Simulation summary

Within r²SCAN, Al₆P₅As [P4̄m2, #115] (+0.8% uniaxial strain along [001]) is found to have a total energy per atom referenced to zero strain of 0.383 meV per atom and a tension-positive uniaxial stress of 0.746 GPa.

Within PET-OMat-S (machine-learned potential), V2Ru3 [I4/mmm] (remark: without LO-TO splitting) is found to have a maximum zone-center phonon frequency (no LO-TO splitting) of 304 cm-1.

Within MACE-MPA-0 (machine-learned potential), YAu5 [P6/mmm] is found to have a lowest ω_opt(Γ) (< 0 if imaginary) of -50.42 cm-1.

Within mBEEF, C54 Al₂Ru (+1.5% uniaxial strain along [010]) is found to have a calculated min. direct gap of 1.245 eV.

Within GGA-PBEsol, Cd₂RuZr₃ [P4/mmm, #123] (on the lattice of Ti3RuCd2) is found to have a lowest ω_opt(Γ) (< 0 if imaginary) of 82.63 cm-1.

Al₄TiAg₃ [P4/mmm, #123] was studied in GGA-PBEsol (remark: without LO-TO splitting), where its maximum zone-center phonon frequency (no LO-TO splitting) equals 297 cm-1.

Within r²SCAN+rVV10, TiNi2 [Cmcm] (-1% uniaxial strain along [010]) (remark: doubtful: the average over energy may be far from the value at the Fermi level itself, and can even change the other way) is found to have a mean density of states in a window of roughly ±0.2 eV centred on E_F of 0.857 states/eV per atom.

Experiment gives unstrained ZnTe (F-43m) a volume of 28.22 Å³/atom (diffraction). zinc telluride [F4̄3m, #216] (-0.8% uniaxial strain along [111]) was studied in bond-order (force field), where its volume equals 27.3 Å^3/atom.

Within GGA-PBEsol, 2H-AuAlO2 [P63/mmc] is found to have a calculated E_g of 0.72 eV.

Mo₂NbTa [Fm3̄m, #225] was studied in rSCAN, where its volume equals 16.6 Å^3/atom.

GaYO₃ [R3c, #161] was studied in GGA-PBEsol, where its static dielectric constant κ equals 18.2.

NiPt₂W [I4̄m2, #119] was studied in HSE, where its calculated E_g equals 0.00 eV.

Within GLLB-SC, MgBeSe2 [Cm] is found to have a calculated E_g of 4.84 eV.

ZnCd₂CaTe₄ [R3m, #160] was studied in HISS+SOC, where its calculated E_g equals 1.69 eV.

Within HSE, WNb [Fd3̄m, #227] (-1% uniaxial strain along [001]) is found to have a mean density of states in a window of roughly ±0.2 eV centred on E_F of 0.603 states/eV per atom, an avg. Fermi velocity v_F of 7.859 10⁵ m/s, a total energy per atom referenced to zero strain of 1.528 meV per atom and a tension-positive uniaxial stress of -3.131 GPa.

iridium monoboride [P4/nmm, #129] was studied in GGA-PBEsol, where its resistivity–mean free path product in the basal plane equals 9.211 10⁻¹⁶ Ω m² and its c-axis resistivity–mean free path product equals 21.59 10⁻¹⁶ Ω m².

Within HSE, BiCuSe₂ [R3m, #160] (remark: doubtful) is found to have a reciprocal of the direction-averaged inverse hole effective mass of 0.268 m_0.

Within PET-OMAD-S (machine-learned potential), PbRhNb [F4̄3m, #216] is found to have a K_0 of 143 GPa.

Within PET-OMat-S+D3(BJ) (machine-learned potential), sodium metaborate [Cmc2₁, #36] (+3% uniaxial strain along [010]) (remark: doubtful: it relaxed to a cell whose proportions differ from the given one's by over 8%; without LO-TO splitting) is found to have a maximum zone-center phonon frequency (no LO-TO splitting) of 1428 cm-1.

Within rev-vdW-DF2, K₃Na₂Br₅ [C2/m, #12] is found to have a conduction-band effective mass of 0.35 m_0.

SnCd₃Se₄ [I4̄2m, #121] (on the lattice of Cd3ZnSe4) was studied in LDA, where its lowest ω_opt(Γ) (< 0 if imaginary) equals -50.70 cm-1.

FeReB₂ [Amm2, #38] was studied in HSE (remark: doubtful; without LO-TO splitting), where its maximum zone-center phonon frequency (no LO-TO splitting) equals 741 cm-1.

Li₄Rb₄TeSe₃ [I4mm, #107] was studied in mBEEF, where its conduction-band effective mass equals 0.32 m_0.

PtZnO₃ [R3c, #161] was studied in GGA-PBEsol (remark: doubtful), where its one-third of the trace of the high-frequency dielectric tensor equals 10.52 and its static refractive index n(0) averaged over directions equals 3.243.

Al₅GaSb₆ [C222, #21] was studied in HSE, where its calculated min. direct gap equals 1.592 eV.

Ga₃In₂As₂Sb₃ [R3m, #160] (-0.5% biaxial strain in the (10-10) plane) was studied in r²SCAN, where its strain component in the direction normal to (101̄0) equals 0.417 %.

Ir₂MoTa [I4̄m2, #119] (on the lattice of TaFeIr2) was studied in MACE-MPA-0 (machine-learned potential), where its lowest ω_opt(Γ) (< 0 if imaginary) equals 105.9 cm-1.

SnIn₄O₈ [C2/m, #12] was studied in MACE-MPA-0 (machine-learned potential), where its K_0 equals 98 GPa.

As measured, unstrained BaMoO4 (scheelite, I41/a) has an optical gap of 4.3 eV (powder, solid-state synthesis at 900 C, crystallite size 154 nm, UV-Vis absorption). scheelite-type BaMoO4 [I41/a] (+2.4% uniaxial strain along [100], other dimensions held) was studied in GGA-PBEsol, where its calculated min. direct gap equals 4.008 eV.

Rh₄Fe [I4/m, #87] was studied in r²SCAN (remark: not the ground state), where its density equals 11.46 g/cm³, its average nearest-neighbor distance ⟨d_NN⟩ equals 2.653 angstrom, its a-axis length equals 5.970 angstrom, its c-axis lattice parameter equals 3.802 angstrom and its average distance between Rh and its 12 nearest neighbours equals 2.677 angstrom.

Within TPSS, Zr2WSi6 [C222] (on the lattice of Ta2WSi6) is found to have a mean density of states in a window of roughly ±0.2 eV centred on E_F of 0.226 states/eV per atom.

ZnSr₂O₃ [Pnma, #62] was studied in MACE-MPA-0+D3(BJ) (machine-learned potential), where its enthalpy of formation equals -2.53 eV per atom.